DFT results

Task: estimate the GW (G0W0 from r²SCAN) result for a neutral missing As atom (V_As) in Rb2GeAs2 in Ibam, orthorhombic (30-atom cell).
Answer: calculated maximum gap around the Fermi energy 1.095 eV and calculated energy gap between occupied and unoccupied states 1.095 eV

Q: What does DFT-HSE06 give for Cd at the Fe position (Cd_Fe) in AlFeBi2O6 in R-3, rhombohedral (1 in 4) (remark: not the ground state)?
A: The calculated maximum gap around the Fermi energy is 2.568 eV, the calculated energy gap between occupied and unoccupied states is 0.072 eV, the total spin magnetic moment of the cell is 16 μB and the largest on-site spin moment is 4.197 μB.

Task: estimate the DFT-r2SCAN result for V3TiO8 in Pm, monoclinic.
Answer: calculated maximum gap around the Fermi energy 1.740 eV and calculated energy gap between occupied and unoccupied states 0.260 eV

Task: estimate the DFT-HSE06 result for Al2B5N7 in C2, monoclinic.
Answer: calculated maximum gap around the Fermi energy 4.960 eV and calculated energy gap between occupied and unoccupied states 4.960 eV

Measurements on undoped CuGeO3 (orthorhombic chain germanate, Pmma) find a band gap of 3.5 eV (optical absorption).
Task: estimate the HSE06+D3(BJ) result for As at the Ge position (As_Ge) in orthorhombic copper germanate in Pmma, orthorhombic (1 in 8) (remark: not the ground state).
Answer: calculated maximum gap around the Fermi energy 2.553 eV, total spin magnetic moment of the cell 6.997 μB and largest on-site spin moment 0.746 μB

Q: What does DFT-HSE06 give for Hg at the Tl position (Hg_Tl) in GaTlF6 in R-3, rhombohedral (1 in 4)?
A: The calculated maximum gap around the Fermi energy is 3.400 eV, the calculated energy gap between occupied and unoccupied states is 0.000 eV, the total spin magnetic moment of the cell is 1 μB and the largest on-site spin moment is 0.317 μB.

Task: estimate the DFT-r2SCAN result for a neutral missing Sn atom (V_Sn) in Sn2MnBa3O9 in P-3m1, trigonal (30-atom cell).
Answer: calculated maximum gap around the Fermi energy 0.302 eV and calculated energy gap between occupied and unoccupied states 0.000 eV

Task: estimate the DD-r²SCANH result for AgInSnTe4 in I-4.
Answer: calculated maximum gap around the Fermi energy 1.430 eV and calculated energy gap between occupied and unoccupied states 1.430 eV

Task: estimate the RS-DDH result for Ga at the Sn position (Ga_Sn) in SnHfO4 in P-421m, tetragonal (1 in 4).
Answer: calculated maximum gap around the Fermi energy 4.009 eV, calculated energy gap between occupied and unoccupied states 0.839 eV and largest on-site spin moment 0.210 μB

Task: estimate the DFT-HSE06 result for S at the O position (S_O) (site 2 of 2) in barium nickel vanadate (BaNi2V2O8) in R-3, rhombohedral (1 in 32).
Answer: calculated maximum gap around the Fermi energy 3.445 eV, calculated energy gap between occupied and unoccupied states 3.445 eV, total spin magnetic moment of the cell 0.000 μB and largest on-site spin moment 1.734 μB

Task: estimate the DFT-PBEsol result for Ru substituting for Rh in RhBiSe in P213 (1 in 8).
Answer: calculated maximum gap around the Fermi energy 0.210 eV and calculated energy gap between occupied and unoccupied states 0.000 eV

Q: What does mBEEF give for Hf5S4Se4Te2 in Cm?
A: The calculated maximum gap around the Fermi energy is 0.298 eV and the calculated energy gap between occupied and unoccupied states is 0.298 eV.

Experimentally, undoped SnHgCu2S4 (I-42m) has a band gap of 0.83 eV (powder, UV/Vis/NIR diffuse reflectance).
Task: estimate the r²SCAN+SOC result for Se at the Sn position (Se_Sn) in stannite-type SnHgCu2S4 (1 in 5).
Answer: calculated maximum gap around the Fermi energy 0.325 eV and calculated energy gap between occupied and unoccupied states 0.325 eV

Q: What does HSEsol give for TiCs2P2 in Ibam, orthorhombic?
A: The calculated maximum gap around the Fermi energy is 0.974 eV and the calculated energy gap between occupied and unoccupied states is 0.974 eV.

Task: estimate the rev-vdW-DF2 result for a neutral missing Se atom (V_Se) (site 3 of 5) in Al4Ga4Te3Se5 in P3m1, trigonal (48-atom cell).
Answer: calculated maximum gap around the Fermi energy 0.308 eV and calculated energy gap between occupied and unoccupied states 0.308 eV

Task: estimate the DFT-r2SCAN result for AuY7O12 in P1, triclinic (close pair).
Answer: calculated maximum gap around the Fermi energy 2.005 eV and calculated energy gap between occupied and unoccupied states 2.005 eV

Q: What does DFT-r2SCAN give for a neutral missing Mn atom (V_Mn) in manganese(II) hexafluorotitanate (MnTiF6) in Fm-3m, cubic (32-atom cell)?
A: The calculated maximum gap around the Fermi energy is 1.674 eV and the calculated energy gap between occupied and unoccupied states is 0.000 eV.

In the lab, undoped In2O3 (corundum type, R-3c) shows a band gap of 3.0 eV (approximate).
Q: What does DD-r²SCANH give for Fe at the In position (Fe_In) in corundum-type indium(III) oxide in R-3c, rhombohedral (1 in 16)?
A: The calculated maximum gap around the Fermi energy is 3.624 eV, the calculated energy gap between occupied and unoccupied states is 3.624 eV, the total spin magnetic moment of the cell is 5 μB and the largest on-site spin moment is 4.279 μB.

Q: What does DFT-HSE06 give for Ag at the Hg position (Ag_Hg) (site 2 of 4) in Hg4Cd3Te7 in Cm, monoclinic (1 in 8)?
A: The calculated maximum gap around the Fermi energy is 0.451 eV and the calculated energy gap between occupied and unoccupied states is 0.000 eV.

Q: What does evGW@r²SCAN give for Sr at the Ca position (Sr_Ca) in cubic calcium metasilicate perovskite in Pm-3m, cubic (12.5% Sr)?
A: The calculated maximum gap around the Fermi energy is 6.781 eV and the calculated energy gap between occupied and unoccupied states is 6.781 eV.

Q: What does DFT-HSE06 give for neutral Ga on the Al site (Ga_Al) in AlGaS2Se in Cm, monoclinic (30-atom cell)?
A: The calculated maximum gap around the Fermi energy is 2.821 eV and the calculated energy gap between occupied and unoccupied states is 2.821 eV.

Task: estimate the DFT-PBEsol result for LuY2La3O9 in P3m1, trigonal.
Answer: calculated maximum gap around the Fermi energy 1.750 eV and calculated energy gap between occupied and unoccupied states 1.750 eV

Task: estimate the B1WC result for Bi at the Sb position (Bi_Sb) in Sr3SbBr3 in Pm-3m, cubic (1 in 4).
Answer: calculated maximum gap around the Fermi energy 2.344 eV and calculated energy gap between occupied and unoccupied states 2.344 eV

In experiments on undoped YCuO2 (phase not stated), the optical gap is 3.5 eV.
Q: What does DD-r²SCANH give for Ta substituting for Y in delafossite YCuO2 in R-3m (1 in 7) (remark: doubtful: the moment doesn't fit the electron count, so bands are partly filled on this k-mesh)?
A: The calculated maximum gap around the Fermi energy is 2.085 eV, the calculated energy gap between occupied and unoccupied states is 0.000 eV, the total spin magnetic moment of the cell is 1.25 μB and the largest on-site spin moment is 0.816 μB.